First-principles data

When SnO₂ (tin dioxide) (space group P6₂22) is calculated with CHGNet 0.3.0 (machine-learned potential), the mean atomic volume is 23.0 Å^3/atom. Measurements on SnO2 (P42/mnm) find a volume of 11.92 Å³/atom (diffraction).
When B2 sodium iodide is calculated with DFT-PBEsol, the density ρ is 3.926 g/cm3, the average nearest-neighbor distance is 3.453 Å, the a-axis lattice constant is 3.987 Å and the average nearest-neighbor distance at the 8-coordinate Na site is 3.453 Å. Experimentally, NaI (Fm-3m) has a density of 3.67 g/cm³ (nominal density).
When AlB₃N₄ (space group P4̄m2) (-1.5% biaxial strain parallel to (110)) is calculated with GFN1-xTB (tight binding), the hole effective mass (harmonic mean over directions) is 1.409 m0, the ΔE vs. the undeformed cell is 5.742 meV atom⁻¹ and the average in-plane stress (σxx + σyy)/2 (tensile > 0) is -8.727 GPa.
We ran DFT-PBE on CuIn₂Al₃O₈ (space group Cm) (-0.8% biaxial strain parallel to (001)) and found that its density of states within about 0.4 eV of the Fermi energy is 0.115 states/eV per atom, its largest on-site spin moment is 0.083 μ_B, its ΔE vs. the undeformed cell is 1.220 meV atom⁻¹ and its average in-plane stress (σxx + σyy)/2 (tensile > 0) is -1.941 GPa.
We ran Stillinger-Weber (force field) on HgS (mercury sulfide) (space group P6₃mc) (+2.25% biaxial strain parallel to (0001)) (remark: without LO-TO splitting) and found that its highest optical phonon frequency at Γ is 341 1/cm. In experiments on unstrained HgS (P3121), the highest zone-centre phonon is 342 cm⁻¹ (Raman and infrared spectroscopy).
When Al₃As₂Sb (space group Imm2) (+2% biaxial strain parallel to (001)) is calculated with DFT-PBEsol (remark: doubtful), the one-third of the trace of the high-frequency dielectric tensor is 10.81.
When InGa₂P₂Sb (space group Imm2) is calculated with DFT-PBE, the heat of formation is -0.25 eV atom⁻¹.
When ZrNbTi2Si4 (space group Cmmm) is calculated with DFT-PBEsol, the density ρ is 5.288 g/cm3, the average nearest-neighbor distance is 2.619 Å, the a-axis lattice constant is 7.348 Å, the b is 8.917 Å, the lattice parameter c is 3.760 Å and the average nearest-neighbor distance at the 12-coordinate Nb site is 2.767 Å.
When rock salt lithium chloride (+4.5% biaxial strain parallel to (110)) is calculated with PBE+D4, the electron effective mass m* is 0.46 m0.
We ran SevenNet-0 (machine-learned potential) on Pb6SeS2Te3 (space group P31m) (remark: without LO-TO splitting) and found that its highest optical phonon frequency at Γ is 191 1/cm.
When VW₂MoS₈ (space group P3m1) (under 0.5 GPa pressure) is calculated with PBE+D3(BJ), the calculated electronic band gap is 0.00 eV.
We ran SevenNet-0 (machine-learned potential) on SnHfSi₂Se₈ (space group Pmmm) (remark: doubtful: it relaxed to a cell whose proportions differ from the given one's by over 8%) and found that its min. optical phonon freq. at Γ (imag. as negative) is -170.5 1/cm.